At the DFT-PBEsol level, SnOS (#198) shows an atomic volume of 16 Å³/atom.
According to DFT (r2SCAN), InAl2P3 (#156) has an atomic volume of 22 Å³/atom.
According to PET-MAD-S 1.6 (machine-learned potential), Ag2GaAlS4 (Ama2) has an atomic volume of 22 Å³/atom.
According to PET-OMat-S (machine-learned potential), ScVAlC (#187) (remark: without LO-TO splitting) has a highest optical phonon frequency at Γ of 581 cm⁻¹.
According to DFT (LDA), PtPdNi2 (#119) has a net magnetic moment μ of 0.5 Bohr magnetons per atom.
Experiment gives unstrained H4FeO2Cl2 (C2/m) a saturation moment per atom of 0.4722 μB (in a saturating field, 4 K, static-field magnetization). According to PBEsol+U, H4FeO2Cl2 (C2/m) (+1.5% biaxial strain in the (010) plane) has a net magnetic moment μ of 0.4 Bohr magnetons per atom.
According to DFT-PBE, YScAl2N4 (Pmm2) (-4.5% uniaxial strain along [100], other dimensions held) has a theoretical band gap of 0.7 eV.
In the lab, unstrained TiO2 (rutile, P42/mnm) shows an electronic permittivity of 7 and a refractive index of 2.903 (at 589 nm, higher of two principal indices). According to DFT-PBEsol, rutile TiO2 (#136) (uniaxially strained by +1% along [001]) has an average ε∞ of 8.030 and an orientationally averaged refractive index in the long-wavelength limit of 2.834.